Calculated properties

calcium magnesium fluoride (Ca3MgF8) (Immm, orthorhombic) by TM -> calculated E_g 6.44 eV
LaScP (I4/mmm) by LAK -> near-Fermi-level density of states (DOS, window half-width ≈ 0.2 eV) 1.107 states/eV per atom
intermetallic Ba2MgAl7 (P-4m2, tetragonal), with the lattice vectors of Ba2ZnAl7 by DFT (LDA) -> calculated E_g 0.00 eV
O (P42/mnm, tetragonal) by DFT (LDA) -> net spin moment 0.97 μ_B/atom
Al2In3N3P2 (R3m, rhombohedral) by DFT-PBEsol -> near-Fermi-level density of states (DOS, window half-width ≈ 0.2 eV) 0.066 states/eV per atom
calcium cobalt silicide (CaCo2Si2) (I4/mmm, tetragonal), -2.4% biaxial strain parallel to (001) by PET-MAD-S 1.6 (machine-learned potential) -> energy relative to the unstrained structure 13.76 meV per atom, mean in-plane stress (negative in compression) -6.332 GPa
tin lead silicide (Sn2Pb3Si3) (Amm2, orthorhombic) by HISS -> cell volume per atom 30.1 Å3/atom
CsH4RbSi2 (P1, triclinic) by DFT-PBEsol -> formation energy from the elements -0.14 eV atom⁻¹
3R-NbSe2, uniaxially strained by -1.5% along [11-20] by HSE06+D3(BJ) -> cell volume per atom 20.0 Å3/atom; vs observed: unstrained NbSe2 (R3m): volume = 21.62 Å³/atom (diffraction)
Al5As4In2P3 (R3m, rhombohedral), uniaxially strained by -3% along [0001] by DFT-r2SCAN -> lowest zone-centre optic mode frequency (negative when imaginary) 37.92 1/cm, mean clamped-ion dielectric constant 8.400, mean long-wavelength refractive index 2.898
intermetallic HfZrAu2 (P4mm, tetragonal) by PET-OMAD-S (machine-learned potential) -> formation energy from the elements -0.57 eV atom⁻¹
intermetallic Ti3Ir2Ga3 (P-62m, hexagonal) by MACE-MPA-0 (machine-learned potential) -> bulk modulus B_0 134 GPa
hafnium zirconium titanium nitride (Hf2ZrTi3N6) (C2/m, monoclinic) by DFT-r2SCAN -> mass density 8.767 g cm⁻³, average distance from each atom to its closest neighbor 2.170 Å, lattice parameter a 5.411 Å, b-axis lattice constant 9.373 Å, c-axis length 5.361 Å, lattice angle β of the conventional cell 109.7 deg
B2 CoSi, uniaxial strain ∥ [001]: +1%, transverse dimensions constant by HSE12s -> near-Fermi-level density of states (DOS, window half-width ≈ 0.2 eV) 0.124 states/eV per atom, electron spin polarization in an energy window around E_F 35.75 %, maximum atom-resolved spin moment 1.203 Bohr magnetons, energy relative to the unstrained structure 0.931 meV per atom, σ_uniaxial (tensile > 0) 2.703 GPa
B2CaTe4 (Cccm, orthorhombic) by DFT-r2SCAN (remark: doubtful: the gap is so narrow that the bands may be inverted) -> reciprocal of the direction-averaged inverse hole effective mass 0.429 m_e
yttrium lutetium cobalt carbide (YLu3Co4C4) (I-42m, tetragonal) by BEEF-vdW -> cell volume per atom 14.6 Å3/atom
In2SnBi2 (C2/m), +0.5% biaxial strain in the (100) plane by DFT-PBEsol -> lowest zone-centre optic mode frequency (negative when imaginary) 20.54 1/cm
Al3In2P2Sb3 (R3m, rhombohedral), external pressure of 2 GPa by DFT-r2SCAN -> volume change -3.131 %
NaIn2I3 (Immm) by DFT-r2SCAN -> lowest zone-centre optic mode frequency (negative when imaginary) 13.09 1/cm, mean clamped-ion dielectric constant 5.470, mean long-wavelength refractive index 2.339
calcium fluoride (CaF2) (Pnnm, orthorhombic) by DFT-PBEsol (remark: without LO-TO splitting) -> highest Γ-point phonon frequency 428 1/cm; vs observed: CaF2 (fluorite, Fm-3m): highest zone-centre phonon = 320 cm⁻¹ (Raman spectroscopy)
SSeTe4Zr3 (P3m1, trigonal), -2% biaxial strain parallel to (0001) by rVV10 (remark: without LO-TO splitting) -> highest Γ-point phonon frequency 280 1/cm
Zn5S3SeTe (Imm2) by DFT-HSE06 -> conduction-band effective mass 0.17 m_e
KAgSe (P4/nmm) by r2SCAN+SOC -> cell volume per atom 26.1 Å3/atom; vs observed: volume = 25.84 Å³/atom (diffraction)
indium gallium aluminum arsenide (In2GaAlAs4) (P3m1, trigonal), with the lattice vectors of In2GaAlP4 by DFT-r2SCAN -> average distance from each atom to its closest neighbor 2.436 Å, average distance from the As site to its 4 nearest neighbors 2.466 Å